First-principles data

When gallium(III) antimonide-I (pressure: 2 GPa) is calculated with DFT-PBEsol, the cell length a is 6.040 angstrom, the theoretical density is 5.773 g cm⁻³, the mean distance to the closest neighbouring atom is 2.615 angstrom, the shortest center-to-vertex distance in the Sb coordination polyhedron is 2.615 angstrom, the longest Sb–X distance (X = first-shell neighbor) is 2.615 angstrom and the relative volume change is -3.502 %. In experiments on GaSb (F-43m) at ambient pressure, the density is 5.619 g/cm³ (single crystal, 293 K). In experiments on GaSb (zincblende, F-43m) at ambient pressure, a = 6.096 Å (298 K). We ran HSE06@PBE on rhombohedral potassium metaniobate (-2.25% (0001) biaxial strain) and found that its calculated electronic band gap is 3.86 eV. We ran TPSS on TiSiC2 [P3m1] and found that its heat of formation is -0.19 eV/atom. We ran DFT-PBEsol on Li2AuSn [F-43m] (pressure: 16 GPa) and found that its V/N is 14.2 Å³/atom. In experiments on Li2AuSn (F-43m) at ambient pressure, the volume is 16.68 Å³/atom (diffraction). We ran DFT-r2SCAN on B2NP [P-4m2] (uniaxial strain ε = +4.5% along [001]) and found that its cell length a is 2.880 angstrom, its cell parameter along the c axis is 4.322 angstrom, its theoretical density is 3.085 g cm⁻³, its mean distance to the closest neighbouring atom is 1.753 angstrom, its shortest center-to-vertex distance in the P coordination polyhedron is 1.912 angstrom and its longest P–X distance (X = first-shell neighbor) is 1.912 angstrom. We ran DFT-PBEsol on Zr2TaC2N [P-3m1] and found that its ρλ figure of merit for basal-plane transport is 9.920 10⁻¹⁶ Ω m², its (ρλ)_c is 13.69 10⁻¹⁶ Ω m², its Hill-averaged Poisson ratio is 0.223, its isotropic aggregate VP is 7.534 km s⁻¹, its vt (polycrystal) is 4.501 km s⁻¹ and its θD^el is 651.7 K. We ran DFT-PBEsol on rock-salt CdTe [Fm-3m] and found that its theoretical density is 7.370 g cm⁻³, its mean distance to the closest neighbouring atom is 3.001 angstrom, its cell length a is 6.003 angstrom and its minimum Cd–neighbor distance d_min is 3.001 angstrom. In experiments on CdTe (cubic, F-43m), the density is 5.87 g/cm³ (300 K). We ran GW (G₀W₀@PBE) on antifluorite Mg2Ge [Fm-3m] and found that its calculated min. direct gap is 1.783 eV. Experimentally, Mg2Ge (Fm-3m) has a smallest direct gap of 1.64 eV (antifluorite, E0 transition at k = 0, tentative assignment, electroreflectance). When half-Heusler HfPtGe (uniaxial strain ε = +2.4% along [001]) is calculated with DFT-PBEsol, the conduction-band effective mass is 1.02 m_e. We ran DFT-PBEsol on ordered Mg0.5Zn0.5O [P3m1] (+0.75% (0001) biaxial strain) and found that its cell length a is 3.290 angstrom, its cell parameter along the c axis is 5.075 angstrom, its theoretical density is 4.248 g cm⁻³, its mean distance to the closest neighbouring atom is 1.977 angstrom, its shortest center-to-vertex distance in the Mg coordination polyhedron is 1.970 angstrom and its longest Mg–X distance (X = first-shell neighbor) is 1.994 angstrom. We ran PBEsol+D3 on Ga2AlN3 [I-4m2] (at the lattice parameters of In2AlN3) and found that its conduction-band effective mass is 0.11 m_e. When GaBP2 [R3m] (applied [0001]–[1-100] shear of +1.8%) is calculated with PET-OMAD-S (machine-learned potential), the elastic strain energy is 0.874 meV/atom and the shear stress component is 1.027 GPa.